formula, space group, functional, result, experiment
half-Heusler TiCoSb, F-43m, HSE06, elastic stiffness coefficient c33 305 GPa; elastic stiffness coefficient c44 77.3 GPa; elastic stiffness coefficient c66 77.3 GPa, -
cubic AlV₄S₈, "F4̄3m, no. 216", HSE06, a-axis lattice constant 9.851 Å, "a = 9.688 Å (single crystal, single-crystal X-ray diffraction)"